First-principles data

Formula, Symmetry, Case, Theory, Remark, Result, measured
CoMo2B2(100) surface, Immm, 9.4 Å thin film, HSE06, -, mean density of states in a window of roughly ±0.2 eV centred on EF 0.341 states/eV per atom, -
AuMnSe4, P2/m, -, PBEsol+DMFT, -, max. long-lived d moment (PM state) 2.448 μ_B; maximum equal-time d-shell moment 2.837 μ_B, -
Ti2FeLiO6, R3, -, HSE06, not the ground state, calculated widest DOS gap near the Fermi level EF 3.671 eV; calculated HOMO-LUMO energy gap ΔEHL 3.671 eV; largest local spin magnetic moment μ_spin 4.155 μ_B, -
Ga3NiLa4, Pmm2, "Y_La center (9-fold site), 1 of 16 replaced", r2SCAN, -, unit-cell edge length a 4.311 Å; unit cell dimension b 4.573 Å; unit cell dimension c 10.63 Å; average distance from the dopant site to its 9 nearest neighbors 3.210 Å; ΔV/V (per-atom volumes) -0.946 %, -
Ti2Ni2CuAl5, P4/mbm, "(100) surface, 13.0 Å film", PBEsol, -, mean density of states in a window of roughly ±0.2 eV centred on EF 0.550 states/eV per atom, -
B2 AlCo, Pm-3m, -, PET-OMat-S (machine-learned potential), -, longitudinal wave velocity of the polycrystalline aggregate 7.117 km s⁻¹; vt (polycrystal) 4.067 km s⁻¹; Debye characteristic temperature from elastic data 594.5 K, "Debye temperature = 630 K (calorimetric, adiabatic low-temperature calorimetry)"
HgBa2PSb(100) surface, P21/m, 7.6 Å thin film, r2SCAN, -, E_vac − E_CBM 2.41 eV, -
AlGa2In3N6, P2, "O_N center (next to 2 Ga and 2 In), 1 of 12 replaced", SevenNet-l3i5 (machine-learned potential), -, substitution energy E_sub -2.06 eV, -
rhombohedral NbKO3, R3m, "La_K center, 1 of 7 replaced", PET-OMat-S (machine-learned potential), -, substitution energy E_sub -3.20 eV, -
AuIrHf4(110) surface, P4/mmm, 4.6 Å thin film, PBEsol, -, specific surface energy 1.97 J/m², -
Pt2NiCu3, I41/amd, -, PBEsol, -, mean atomic volume 12.5 Å^3/atom, -
GaIn3O6, R-3, "Zn_Ga center (site 2 of 2), 1 of 4 replaced", LDA, -, calculated widest DOS gap near the Fermi level EF 1.090 eV; calculated HOMO-LUMO energy gap ΔEHL 0.000 eV, -
MoHfSi4(101) surface, P4/mmm, 12.0 Å thin film, r2SCAN, -, vacuum work function 4.82 eV, -
Ba4SbTe2Cl, I4/mmm, -, r2SCAN+D3(BJ)-ATM, -, hole effective mass (harmonic mean over directions) 0.396 m_0, -
MoTa3C2, P3m1, "Mo_Ta^{×} center (site 1 of 3), relative to the pure elements, supercell of 24 atoms", PBEsol, -, formation enthalpy 0.89 eV, -
LiH3SO, C2/m, -, SG4, -, calculated energy band gap 4.35 eV, -
cubic Laves phase Cr2Nb, -, "Pt_Nb center, 1 of 8 replaced", r2SCAN, -, mean density of states in a window of roughly ±0.4 eV centred on EF 0.965 states/eV per atom, -
CdZn2S3, R3m, "(11-20) surface, 5.8 Å film", HSE06, -, calculated energy band gap 3.35 eV, -
TaSi2C3, I-4m2, -, PBEsol, -, C33 318.6 GPa; C44 79.41 GPa; Hill-averaged Poisson ratio 0.331; longitudinal wave velocity of the polycrystalline aggregate 7.005 km s⁻¹; vt (polycrystal) 3.519 km s⁻¹; Debye characteristic temperature from elastic data 518.8 K, -
SrAl2Ge2O8, P-3, "(10-11) surface, 11.9 Å film", SevenNet-l3i5 (machine-learned potential), -, specific surface energy 1.01 J/m², -
T′-La2CuO4, I4/mmm, "Cd substituting for La, 1 in 10", r2SCAN, -, mean density of states in a window of roughly ±0.4 eV centred on EF 0.431 states/eV per atom, -
Pd5Se(010) surface, C2/m, 6.5 Å thin film, LDA, -, vacuum work function 5.32 eV, -
Au2NiLa2, C2/m, -, PET-OMat-S (machine-learned potential), -, minimum optical phonon frequency ω_min at the Γ point (imaginary modes negative) 35.33 1/cm, -
Au3Mg5(101) surface, I4/mcm, 11.9 Å thin film, LDA, -, mean density of states in a window of roughly ±0.2 eV centred on EF 0.357 states/eV per atom, -